Computed values

* gamma-germanium nitride, Al atom occupying a Ge lattice site (Al$_{Ge}$) (4-fold site), 1 of 12 replaced: DFT-LDA computed largest energy gap near the Fermi level 1.920 eV, computed gap between the highest occupied and lowest unoccupied levels 0.000 eV
* cupric oxide in P4$_{2}$/mmc, no. 131: revPBE+D3(BJ) average DOS within approximately ±0.2 eV of the Fermi level 0.549 states/eV per atom, average electron speed at the Fermi level 2.994 10⁵ m/s
* Ta2AsP in Amm2: DFT (PBEsol) computed E$_{g}$ 0.00 eV
* BaS2 in C2/c: HSE06@PBE computed largest energy gap near the Fermi level 2.604 eV, computed gap between the highest occupied and lowest unoccupied levels 2.604 eV; vs lab value: BaS2 (C2/c): band gap = 2.72 eV (nanostructure, diffuse reflectance)
* Na$_{2}$LiN$_{3}$C$_{3}$O$_{3}$ in Cm, no. 8: MACE-MPA-0 (machine-learned potential) (remark: doubtful: the cell is unstable against strain in DFT) isotropic shear modulus μ (Hill approximation) 8.55 GPa, Hill-averaged Young's modulus 23.16 GPa, VRH Poisson's ratio 0.354, polycrystalline longitudinal sound velocity 4.671 km s⁻¹, speed of sound (shear waves, polycrystal) 2.220 km s⁻¹, Debye temperature Θ$_{D}$ from the average sound velocity 306.5 K
* zinc monoarsenide in Pbca, no. 61, (001) slab, 11.5-Å-thick slab: HSE06@PBE ionization potential (IP) 5.09 eV
* sodium hexafluoroarsenate in Fm$\bar{3}$m, no. 225, (001) slab, 8.1-Å-thick slab: DFT (PBEsol) surface formation energy 0.08 J/m²
* MgZnSe$_{2}$ in P3m1, no. 156, (11$\bar{2}$0) slab, 8.3-Å-thick slab: PBE0@PBE electron affinity χ 3.12 eV
* GeSb$_{2}$Se$_{2}$Te$_{2}$ in R3m, no. 160, neutral Te vacancy (V$_{Te}$) (3-fold site), periodic cell with 28 atoms: rev-vdW-DF2 avg. 1NN radial relaxation around the defect (+ outward, − inward) 0.204 angstrom, largest displacement magnitude among host-lattice atoms 0.298 angstrom
* Ni$_{8}$TiGeSi$_{6}$ in R3, no. 146: AM05 formation enthalpy -0.54 eV atom⁻¹
* HfZr$_{2}$TiO$_{8}$ in I$\bar{4}$, no. 82, vanadium atom occupying a Ti lattice site, 1 of 4 replaced: HSEsol computed gap between the highest occupied and lowest unoccupied levels 2.702 eV, total magnetization of the cell 1 Bohr magnetons, largest on-site spin moment 0.958 Bohr magnetons
* alpha-quartz silica in P3$_{2}$21, no. 154, (0001) slab, 9.2-Å-thick slab: DFT-LDA (remark: doubtful: it includes the strain energy of another functional's geometry) surface formation energy 2.46 J/m²; vs lab value: SiO2 (quartz, P3121): mean surface energy = 0.78 J/m² (powder)
* TaMo in Cmmm: DFT (PBEsol) cell parameter a 3.199 angstrom, b-axis lattice constant 4.604 angstrom, unit-cell parameter c 4.438 angstrom
* Bi2SSeTe in R3m, No. 160, two-dimensional structure, 3-layer slab: DFT-LDA (remark: doubtful) ionization potential (IP) 4.92 eV
* potassium hexafluorohafnate in C2/c, no. 15: HSE06 hybrid DFT computed E$_{g}$ 8.65 eV
* iron, (001) thin film, about 13 Å thick, with molybdenum in place of the outermost iron: DFT (PBE) average DOS within approximately ±0.2 eV of the Fermi level 1.007 states/eV per atom, spin polarization P close to the Fermi level 19.89 %, largest on-site spin moment 2.413 Bohr magnetons
* RbSrCO$_{3}$F in P$\bar{6}$m2, no. 187, (11$\bar{2}$0) slab, 7.9-Å-thick slab: DFT (PBEsol) surface formation energy 0.46 J/m²
* gamma-copper(I) chloride: r2SCAN meta-GGA formation enthalpy -0.55 eV atom⁻¹; vs lab value: formation enthalpy = -137.2 kJ/mol
* GaAlPSb in P3m1, no. 156, Cd atom occupying an Al lattice site (Cd$_{Al}$), 11.1% Cd substitution: DFT-LDA (remark: doubtful) total magnetization of the cell 0.000 Bohr magnetons, largest on-site spin moment 0.000 Bohr magnetons
* K$_{3}$B$_{2}$Ta$_{2}$NbO$_{12}$ in Amm2, no. 38, neutral O vacancy (V$_{O}$) (site 4 of 7), periodic cell with 40 atoms: DFT (PBEsol) avg. 1NN radial relaxation around the defect (+ outward, − inward) 0.061 angstrom, largest displacement magnitude among host-lattice atoms 0.199 angstrom
* chalcopyrite lithium indium telluride, neutral H interstitial (H$_{i}$), vs. pure elements, 32 atoms/cell: DFT (PBEsol) defect formation energy 1.65 eV
* Y$_{3}$InP$_{4}$ in Pm$\bar{3}$m, no. 221, neutral P vacancy (V$_{P}$) (next to 2 In and 4 Y), vs. pure elements, 32 atoms/cell: r2SCAN meta-GGA defect formation energy 1.98 eV
* wolframite-type indium niobate, (001) slab, 10.3-Å-thick slab: HSE03 electron affinity χ 3.77 eV
* Ga$_{2}$AlAs$_{3}$ in P3m1, no. 156, neutral Al antisite on the Ga site (Al$_{Ga}$) (site 2 of 2), periodic cell with 24 atoms: DFT (PBE) avg. 1NN radial relaxation around the defect (+ outward, − inward) -0.008 angstrom, largest displacement magnitude among host-lattice atoms 0.008 angstrom
* Zn$_{2}$SSe in P3m1, no. 156, neutral Se vacancy (V$_{Se}$) (site 2 of 3), vs. pure elements, 36 atoms/cell: PET-OMat-S (machine-learned potential) defect formation energy 3.35 eV
* SnGe in F-43m, Al substituting for Sn, 1 in 16: r2SCAN meta-GGA (remark: doubtful: it includes the strain energy of another functional's geometry) substitutional energy 0.01 eV
* HfSSe in P$\bar{3}$m1, no. 164, 2D sheet, 3 monolayers: PBE+D3(BJ) cleavage energy E$_{cl}$ 0.43 J/m²
* Zr$_{2}$Ti$_{3}$ in Cm, no. 8, neutral Zr vacancy (V$_{Zr}$) (next to 6 Ti and 6 Zr), periodic cell with 30 atoms: DFT (PBEsol) avg. 1NN radial relaxation around the defect (+ outward, − inward) -0.079 angstrom, largest displacement magnitude among host-lattice atoms 0.784 angstrom
* ScGaAl$_{2}$N$_{4}$ in Pm, no. 6, Mg atom occupying a Sc lattice site (Mg$_{Sc}$), (010) biaxial strain ε = +3% (a {11-20} plane of the underlying hexagonal structure), substituted fraction 1/4: r2SCAN meta-GGA computed largest energy gap near the Fermi level 2.865 eV, computed gap between the highest occupied and lowest unoccupied levels 0.348 eV
* CuAl2-type Ta$_{2}$Ni, (101) slab, 3.8-Å-thick slab: r2SCAN meta-GGA work function Φ 4.25 eV
* Bi$_{2}$Sb$_{2}$S$_{3}$Te$_{3}$ in Cm, no. 8, neutral S vacancy (V$_{S}$) (site 1 of 3), periodic cell with 30 atoms: HSE06@PBE computed largest energy gap near the Fermi level 0.292 eV, computed gap between the highest occupied and lowest unoccupied levels 0.292 eV
* PbSnBr$_{4}$ in C2/m, no. 12, 2D sheet, thickness 1 layer: PBE0@PBE computed minimum direct band gap 4.230 eV